First-principles data

| Crystal | Space group | Method | Result | experiment |
|---|---|---|---|---|
| rhombohedral Ba4Mg2B3C9O15N9 | #146 | HSE06 | clamped-ion dielectric permittivity ε(∞) 3.07 | - |
| trigonal Nb6V3O11 | #164 | HSE06, on the structure from r²SCAN+U | clamped-ion dielectric permittivity ε(∞) 8.32 | - |
| orthorhombic Ba3Ti2O7 | #42 | r2SCAN | clamped-ion dielectric permittivity ε(∞) 4.88; lowest optical phonon frequency at Γ 79 cm^-1; max. Gamma-point phonon frequency (incl. LO/TO splitting) 657 cm^-1; average frequency of the IR-active modes 198 cm^-1 | - |
| V2O5 | P21/c | r²SCAN+U | clamped-ion dielectric permittivity ε(∞) 5.17; min. optical phonon freq. 61 cm^-1; max. Gamma-point phonon frequency (incl. LO/TO splitting) 1081 cm^-1; refractive index for light polarised along the slowest principal axis 2.49; largest principal component of the Born dynamical charge on vanadium 9.11 e | V2O5 (Pmmn): electronic permittivity = 4 |
| monoclinic RbYHf2O6 | #10 | r²SCAN0 | clamped-ion dielectric permittivity ε(∞) 2.87; lowest optical phonon frequency at Γ 46 cm^-1; max. Gamma-point phonon frequency (incl. LO/TO splitting) 760 cm^-1 | - |
| monoclinic GeSi2Se6 | #15 | HSEsol | clamped-ion dielectric permittivity ε(∞) 6.44; lowest optical phonon frequency at Γ 33 cm^-1; max. Gamma-point phonon frequency (incl. LO/TO splitting) 488 cm^-1 | - |
| monoclinic Sc10TaNb9O40 | #5 | r2SCAN | clamped-ion dielectric permittivity ε(∞) 5.17; lowest optical phonon frequency at Γ 61 cm^-1; max. Gamma-point phonon frequency (incl. LO/TO splitting) 842 cm^-1; average frequency of the IR-active modes 95 cm^-1 | - |
| trigonal SrMn(CO3)2 | #163 | HSE06, on the structure from r²SCAN+U | clamped-ion dielectric permittivity ε(∞) 2.72 | - |
| trigonal Dy2O3 (dysprosium(III) oxide) | #164 | r2SCAN | clamped-ion dielectric permittivity ε(∞) 4.17; lowest optical phonon frequency at Γ 107 cm^-1; max. Gamma-point phonon frequency (incl. LO/TO splitting) 631 cm^-1 | Dy2O3 (phase not stated): electronic permittivity = 3.42 (optical-region permittivity, evaporated thin film, amorphous or polycrystalline) |
| Ge3SiS8 | I-4 | r2SCAN | clamped-ion dielectric permittivity ε(∞) 4.59; lowest optical phonon frequency at Γ 35 cm^-1; max. Gamma-point phonon frequency (incl. LO/TO splitting) 574 cm^-1; maximum principal static relative permittivity 6.2 | - |
| monoclinic Y3Sn2SbTe8 | #12 | r2SCAN | clamped-ion dielectric permittivity ε(∞) 12.07 | - |
| rhombohedral SrHf(BO3)2 | #148 | r2SCAN | clamped-ion dielectric permittivity ε(∞) 3.13; lowest optical phonon frequency at Γ 112 cm^-1; max. Gamma-point phonon frequency (incl. LO/TO splitting) 1405 cm^-1 | - |
| vanadium(IV) oxide(M1) | #14 | PBEsol+U, on the structure from r²SCAN+U | clamped-ion dielectric permittivity ε(∞) 10.53 | electronic permittivity = 9.7 |
| triclinic TlBaLaSi3O9 | #2 | r2SCAN | clamped-ion dielectric permittivity ε(∞) 3.25; lowest optical phonon frequency at Γ 28 cm^-1; max. Gamma-point phonon frequency (incl. LO/TO splitting) 1070 cm^-1 | - |
| monoclinic GeO2 (germanium oxide) | #15 | B3LYP | clamped-ion dielectric permittivity ε(∞) 2.88; lowest optical phonon frequency at Γ 65 cm^-1; max. Gamma-point phonon frequency (incl. LO/TO splitting) 1073 cm^-1 | GeO2 (P42/mnm): electronic permittivity = 4.4 (along c) |
| triclinic MgWO4 (magnesium wolframate) | #2 | r²SCANh | clamped-ion dielectric permittivity ε(∞) 3.58; lowest optical phonon frequency at Γ 81 cm^-1; max. Gamma-point phonon frequency (incl. LO/TO splitting) 1057 cm^-1; birefringence in the static limit 1.64; lowest polar phonon frequency 186 cm^-1 | - |